Calculated properties

Within SevenNet-l3i5 (machine-learned potential), Nb4Ga2BC (P-31m) is found to have an aggregate shear-wave velocity V_S of 2.940 km/s and a Debye temperature (elastic) of 397.5 K.
Within PBEsol, V3AlN (Cmcm) is found to have an E_form of -0.7 eV/atom.
The (0001) face of AcAt3 (P6_3/m) (film thickness 12.3 Å) was studied in HSE06, where its theoretical VBM–CBM gap equals 3.1 eV.
A silicon-on-indium substitution in La3InO (R-3m) (sublattice concentration 1/7) was studied in r2SCAN, where its lattice parameter along the a axis equals 7.163 Å, its c lattice constant equals 8.774 Å, its ⟨d_NN⟩ (dopant site, 12-fold coordination) equals 3.519 Å and its ΔV_atom/V_atom equals -1.161 %.
Within mBEEF, CdSn2S3 (Imm2) (remark: doubtful: it includes the strain energy of another functional's geometry) is found to have an E_form of -0.4 eV/atom.
Within HSEsol, the (100) surface of K3F2Br (Immm) (8.5 Å film) is found to have an electron affinity of 1.0 eV.
The (11-20) face of Sc4Au3In (R-3m) (film thickness 9.6 Å) was studied in r2SCAN, where its density of states within about 0.2 eV of the Fermi energy equals 0.623 states/eV per atom.
Within PET-OMAD-S (machine-learned potential), ordered Ba0.5Sr0.5Se0.75Te0.25 (I4/mmm) is found to have an elastic tensor component C44 of 14.60 GPa, a highest zone-center phonon frequency of the computed cell of 150.9 cm-1, a ΔE_mix vs. I4/mmm Ba4Se3Te and I4/mmm Sr4Se3Te of 36.66 meV/atom, a ν_VRH of 0.265, a longitudinal sound speed in the polycrystalline material of 3.731 km/s and an aggregate shear-wave velocity V_S of 2.109 km/s.
Within LDA, Ga substituting for Sn (site 3 of 3) in NbSn3S7Se (P3m1) (1 in 9) is found to have a density of states within about 0.4 eV of the Fermi energy of 0.394 states/eV per atom.
SnGe11 (P31m) was studied in HISS, where its theoretical largest spacing between adjacent energy levels near the Fermi level equals 0.720 eV and its theoretical occupied-unoccupied gap equals 0.720 eV.
Pd5Cu2Sb (I4/mmm) was studied in HSE06, where its theoretical VBM–CBM gap equals 0.0 eV.
Mg2PbGe3Sn2Se8 (C2/m) was studied in PET-OMat-S (machine-learned potential), where its average volume per atom equals 25 Å^3/atom.
Within PBEsol, the (11-20) face of MgNi2In4 (R-3m) (film thickness 10.7 Å) is found to have a specific surface energy of 1.0 J m⁻².
LiP (P21/c) was studied in PET-MAD-S 1.6 (machine-learned potential), where its average volume per atom equals 16 Å^3/atom. As measured, it has a volume of 15.58 Å³/atom (diffraction).
Within HISS, the (001) face of Cs2AgCl (Cmcm) (film thickness 14.6 Å) (remark: doubtful: it includes the strain energy of another functional's geometry) is found to have a specific surface energy of 0.2 J m⁻².
Within HSE06, MgY2S3 (I4/mmm) is found to have a density of states within about 0.2 eV of the Fermi energy of 0.230 states/eV per atom.
K2Li2TiS4 (P1) was studied in MACE-MPA-0+D3(BJ) (machine-learned potential), where its E_form equals -1.4 eV/atom.
Within HSE12s, the (0001) face of TiPt2Al4 (R-3m) (film thickness 13.8 Å) is found to have a theoretical VBM–CBM gap of 0.0 eV.
Within PBEsol, a neutral germanium antisite on the nickel site (12-fold site) in Ni6Zn2Ge (P-62m) (vs. pure elements, 27 atoms/cell) is found to have a ΔE_f of 0.2 eV.
The (110) surface of Sr2Pd3 (Cmce) (7.2 Å film) was studied in r2SCAN+D3(BJ)-ATM, where its density of states within about 0.2 eV of the Fermi energy equals 0.397 states/eV per atom.
The (100) face of Ba3MgGe2 (Ibam) (film thickness 11.5 Å) was studied in PBEsol, where its specific surface energy equals 0.7 J m⁻².
Within WC, the (11-20) face of CoAg2Cu3 (P-3m1) (film thickness 8.0 Å) (remark: doubtful: it includes the strain energy of another functional's geometry) is found to have a specific surface energy of 1.4 J m⁻².
Within PBEsol, Sb substituting for Al in rhombohedral BiAlO3 (R3c) (1 in 8) is found to have a substitution energy of 7.1 eV.
Within PET-OMat-S (machine-learned potential), Y3Ga2Sn2 (C2/m) is found to have an E_form of -0.7 eV/atom.
Within BEEF-vdW, MgPt2Ga2 (Pmmn) is found to have a density of states within about 0.4 eV of the Fermi energy of 0.346 states/eV per atom.
The (001) face of Y2GaTe (Cmcm) (film thickness 4.1 Å) was studied in LDA, where its E_vac − E_F equals 3.2 eV.
Within mBEEF, a ruthenium-on-rhodium substitution (4-fold site) in Sr2Rh3AgSb4 (P-4m2) (Ru doping level: 16.7%) is found to have a density of states within about 0.4 eV of the Fermi energy of 0.543 states/eV per atom, a spin polarisation of the electronic states near the Fermi level of -1.50 % and a highest spin moment of any atom of 0.859 μ_B.
A sulfur-on-arsenic substitution in B3As2Sb (I-4m2) (sublattice concentration 1/10) was studied in HSE06, where its theoretical largest spacing between adjacent energy levels near the Fermi level equals 1.252 eV and its theoretical occupied-unoccupied gap equals 0.000 eV.
wurtzite cadmium monoxide was studied in HSE06, where its average volume per atom equals 16 Å^3/atom. Experiment gives CdO (Fm-3m) a volume of 12.95 Å³/atom (diffraction).
Within PET-OMat-S (machine-learned potential), a neutral barium interstitial in BaZnIn6 (P4/mmm) (vs. pure elements, 32 atoms/cell) is found to have a ΔE_f of 0.7 eV.
Within HISS, the (110) surface of FeCoNi3 (I4mm) (5.2 Å film) (remark: doubtful: the cells may be in different spin or electronic states, so their differences needn't come from the stated change) is found to have an E_vac − E_F of 4.2 eV.
Cs3Rb2AuSb2 (R-3m) was studied in HSE06, where its average volume per atom equals 44 Å^3/atom.